First-principles data

When Ca2In4O9Sr in #155 is calculated with N12, the electron effective mass m* is 0.34 m_e.
We ran rVV10 on Lu substituting for In in zinc-blende InP in F-43m (1 in 16) and found that its calculated largest E_g near the Fermi energy is 0.727 eV and its calculated occupied-unoccupied gap is 0.727 eV. In experiments on undoped InP (zincblende, F-43m), the band gap is 1.42 eV.
When a neutral Ni-on-Nb antisite defect (site 2 of 2) in Nb3Ni5Sb5 in #5 (26 atoms/cell) is calculated with LDA (remark: doubtful), the net spin magnetisation per cell is 0.302 μB and the max. atomic spin moment m_s is 0.128 μB.
When a 2D form of HfSe6Ti2 in #162 (1L nanosheet) is calculated with r2SCAN+D3(BJ), the EA is 5.35 eV.
When a (1 1 0) slab of MnN2Ni in #122 (film thickness 9.0 Å) is calculated with PBEsol, the work function φ is 5.11 eV.
When Ag2SiTe3 in #44 is calculated with PET-OMat-S (machine-learned potential), the incompressibility is 39 GPa.
We ran rVV10 on a sheet of WMoS3Se in Pmn21 (2 layers) (remark: doubtful) and found that its IP is 5.79 eV.
When a (11-20) slab of CdPb3S2Se2 in #166 (film thickness 6.2 Å) is calculated with HISS+SOC, the IP is 5.46 eV.
We ran r2SCAN on V substituting for Ta in TiTaMo2 in P4/mmm (1 in 8) and found that its lattice parameter a is 4.501 Å, its unit-cell edge length c is 3.167 Å, its mean dopant-site bond length (CN = 8) is 2.699 Å and its volume change per atom is -0.942 %.
We ran r2SCAN on CoIrNb2 in #31 and found that its formation enthalpy is -0.31 eV atom⁻¹.
We ran vdW-DF-cx on Cl on the Se site (site 2 of 10) in a sheet of Hf3Se10TiZr (1/20 substitution) (remark: doubtful: it includes the strain energy of another functional's geometry) and found that its substitution energy is -0.85 eV.
We ran PBEsol on a (0 0 1) slab of Ag2In in #62 (film thickness 13.2 Å) and found that its work function φ is 4.24 eV.
We ran SevenNet-l3i5 (machine-learned potential) on IrTi in #63 and found that its mean atomic volume is 15.2 Å³ per atom. Experimentally, IrTi (P4/mmm) has a volume of 15.21 Å³/atom (diffraction).
We ran r2SCAN on Sc2Pt8As in P4/mmm and found that its lattice parameter a is 3.983 Å and its unit-cell edge length c is 11.12 Å.
When Bi substituting for Sb in LaRhNiSnSb in Cmme (1 in 6) is calculated with PBEsol, the substitution energy is 0.95 eV.
We ran PBEsol on the (110) surface of ZrPtCuAl in F-43m (8.9 Å film) and found that its average DOS within approximately ±0.2 eV of the Fermi level is 0.530 states/eV per atom.
When half-Heusler GeNiZr in #216 is calculated with PBEsol, the incompressibility is 152 GPa.
When Cd on the Cu site in CaCu2O4 in #53 (1/8 substitution) is calculated with HSE06 (remark: doubtful: two programs disagree under PBEsol), the substitution energy is 0.88 eV.
When Ni3Si4Ti2 in #14 is calculated with HSE06, the average DOS within approximately ±0.4 eV of the Fermi level is 0.315 states/eV per atom.
We ran r2SCAN+D3(BJ)-ATM on GePtZr in #62 and found that its mean atomic volume is 17.0 Å³ per atom. Measurements on it find a volume of 16.91 Å³/atom (295 K, diffraction).
We ran r2SCAN on a neutral B vacancy in B2CCaPt2 in #139 (30-atom simulation cell, with respect to the elemental phases) and found that its formation energy E_f is 2.97 eV.
When the (11-20) surface of Ir2BiO6 in P-31m (10.6 Å film) is calculated with HISS (remark: not the ground state; doubtful: it includes the strain energy of another functional's geometry), the surface formation energy is 0.94 J m-2.
We ran DD-PBE0 on Cr on the Mn site in lithium permanganate in #63 (x_Cr = 25%) and found that its calculated largest E_g near the Fermi energy is 3.342 eV, its calculated occupied-unoccupied gap is 3.342 eV, its net spin magnetisation per cell is 1 μB and its max. atomic spin moment m_s is 0.570 μB.
We ran PBEsol on W on the Ge site in GeHf2 in #140 (1/8 substitution) and found that its average DOS within approximately ±0.4 eV of the Fermi level is 0.664 states/eV per atom.
When the (11-20) surface of SrPbSe2 in R-3m (4.4 Å film) is calculated with HSE06, the calculated E_gap is 3.06 eV.
When a (0 1 0) slab of bismuth tantalate in #8 (film thickness 3.9 Å) is calculated with r2SCAN, the IP is 6.99 eV.
When a (1 0 0) slab of IrMgPtTi in #119 (film thickness 10.3 Å) is calculated with WC, the calculated E_gap is 0.00 eV.
We ran HSE06+D3(BJ) on I substituting for S (site 4 of 4) in V2TaMoS8 in P-6m2 (1 in 24) (remark: doubtful) and found that its substitution energy is 0.66 eV.
When a (0 0 1) slab of MoNiP in #62 (film thickness 10.4 Å) is calculated with HSE06 (remark: doubtful: it includes the strain energy of another functional's geometry), the surface formation energy is 2.12 J m-2.
When neutral interstitial H in NbPt in #123 (Nb-rich case, periodic cell with 32 atoms) is calculated with r2SCAN, the formation energy E_f is 0.20 eV.
We ran r2SCAN+D3(BJ)-ATM+SOC on In substituting for Au (site 2 of 3) in BaAu12 in C2/m (1 in 24) and found that its average DOS within approximately ±0.4 eV of the Fermi level is 0.270 states/eV per atom.
We ran GAM on neutral interstitial H in CCrGaTa in #187 (32-atom simulation cell, with respect to the elemental phases) (remark: doubtful: it includes the strain energy of another functional's geometry) and found that its formation energy E_f is 0.71 eV.